| compound | space group | system | functional | remark | result | experiment |
|---|---|---|---|---|---|---|
| InScAl2N4 | I-4m2 | on the lattice of YScAl2N4 | v2-sregTM | - | hole conductivity effective mass (directional harmonic mean) 0.395 m₀ | - |
| BeSe3SnZn | No. 156 | - | DFT (PBEsol) | - | hole conductivity effective mass (directional harmonic mean) 0.408 m₀ | - |
| AsK3S4 | No. 217 | in the unit cell of Rb3AsS4 | DFT (r2SCAN) | - | hole conductivity effective mass (directional harmonic mean) 1.760 m₀ | - |
| Cd4SSeTe2 | No. 82 | - | DFT (PBEsol) | - | hole conductivity effective mass (directional harmonic mean) 0.165 m₀ | - |
| C7H8S | No. 4 | P = 2 GPa | r2SCAN+rVV10 | - | hole conductivity effective mass (directional harmonic mean) 6.033 m₀ | - |
| BrCa4ClH6 | No. 12 | -1.5% [010] uniaxial strain | AM05 | - | hole conductivity effective mass (directional harmonic mean) 0.210 m₀ | - |
| BiCuO2 | No. 194 | - | DFT (PBEsol) | - | hole conductivity effective mass (directional harmonic mean) 1.528 m₀; modulus of rigidity (Hill average) 18.59 GPa; VRH Young's modulus 52.72 GPa; c11 135.4 GPa; c12 70.94 GPa | - |
| SnS2 | Fd-3m | at 2 GPa | PBEsol+D3(BJ) | - | hole conductivity effective mass (directional harmonic mean) 0.660 m₀ | - |
| antifluorite CMg2 | - | (001) biaxial strain, ε = -2.25% | TASK | - | hole conductivity effective mass (directional harmonic mean) 0.709 m₀ | - |
| C6H3F3 | No. 15 | - | r2SCAN+D4 | doubtful | hole conductivity effective mass (directional harmonic mean) 7.209 m₀ | - |
| AsCsNa2Se4 | No. 121 | - | DFT (PBEsol) | - | hole conductivity effective mass (directional harmonic mean) 1.551 m₀; modulus of rigidity (Hill average) 6.51 GPa; VRH Young's modulus 17.55 GPa; c11 39.42 GPa; c12 18.56 GPa | - |
| Al2Mg2Se5 | No. 164 | [1-100]–[0001] shear strain: +4.5% | TM | - | hole conductivity effective mass (directional harmonic mean) 0.687 m₀ | - |
| Hf4Pd4TlInSb2 | I-4 | - | DFT (r2SCAN) | - | hole conductivity effective mass (directional harmonic mean) 0.460 m₀ | - |
| AgC2KN2 | No. 166 | - | TASK | - | hole conductivity effective mass (directional harmonic mean) 4.386 m₀ | - |
| NaInHfF6 | P312 | +3% biaxial strain in the (10-10) plane, other dimensions held | GLLB-SC | doubtful | hole conductivity effective mass (directional harmonic mean) 3.049 m₀ | - |
| HfKO6TiY | No. 216 | P = 2 GPa | DFT (PBEsol) | doubtful | hole conductivity effective mass (directional harmonic mean) 1.190 m₀ | - |
| Al2Cu4InS4ScSe4 | No. 5 | (100) biaxial strain, ε = +2% | DFT (r2SCAN) | - | hole conductivity effective mass (directional harmonic mean) 1.218 m₀; E(ε) − E(0) 5.806 meV per atom; average in-plane normal stress (+ tensile, − compressive) 2.277 GPa | - |
| C14H8N2Se3 | Pca21 | at 4 GPa | rVV10 | - | hole conductivity effective mass (directional harmonic mean) 2.173 m₀ | - |
| Ba3O9Y4 | No. 146 | (10-10) biaxial strain, ε = +1% | DFT (PBEsol) | - | hole conductivity effective mass (directional harmonic mean) 1.248 m₀; E(ε) − E(0) 1.803 meV per atom; average in-plane normal stress (+ tensile, − compressive) 1.903 GPa | - |
| Br3Hg | No. 5 | - | vdW-DF2 | doubtful: it relaxed to a cell whose proportions differ from the given one's by over 8% | hole conductivity effective mass (directional harmonic mean) 1.984 m₀ | - |
| Au2Ga2Se3S | Fmm2 | - | DFT (r2SCAN) | - | hole conductivity effective mass (directional harmonic mean) 0.570 m₀ | - |
| As2B3InN2 | No. 25 | - | rev-vdW-DF2 | doubtful: the gap is so narrow that the bands may be inverted | hole conductivity effective mass (directional harmonic mean) 0.215 m₀ | - |
| As2BGa3PSb | No. 1 | - | DFT (r2SCAN) | - | hole conductivity effective mass (directional harmonic mean) 0.150 m₀ | - |
| BaO6PbTi2 | No. 25 | - | DFT (r2SCAN) | doubtful | hole conductivity effective mass (directional harmonic mean) 0.934 m₀ | - |
| HfO2 | No. 137 | uniaxial ε_[110] = +1.6%, ε_⊥ = 0 | DFT (PBEsol) | doubtful | hole conductivity effective mass (directional harmonic mean) 1.531 m₀ | - |
| Ga4Al3P4As3 | Imm2 | - | r2SCAN+SOC | - | hole conductivity effective mass (directional harmonic mean) 0.282 m₀ | - |
| Al4As4InSb | No. 119 | - | vdW-DF3-opt1 | - | hole conductivity effective mass (directional harmonic mean) 0.164 m₀ | - |
| MgZn7Se8 | I-42m | - | DFT (r2SCAN) | - | hole conductivity effective mass (directional harmonic mean) 0.312 m₀ | - |
| chalcopyrite CuGaTe2 | - | - | optB88-vdW | - | hole conductivity effective mass (directional harmonic mean) 0.112 m₀ | CuGaTe2 (I-42d): hole mass = 0.65 m_e (powder, doped, 300 K, density-of-states mass from measured Seebeck and Hall data) |
| O8PtTe2 | No. 12 | - | TM | doubtful | hole conductivity effective mass (directional harmonic mean) 3.446 m₀ | - |
| paraelectric Bi2O9PbTa2 | - | - | SCAN | - | hole conductivity effective mass (directional harmonic mean) 0.827 m₀; median optical excitation energy 6.394 eV | - |
| palmierite-type Ba3Nb2O8 | No. 166 | (0001) biaxial strain, ε = -0.5% | DFT (PBEsol) | - | hole conductivity effective mass (directional harmonic mean) 1.480 m₀; E(ε) − E(0) 0.372 meV per atom; average in-plane normal stress (+ tensile, − compressive) -0.486 GPa | - |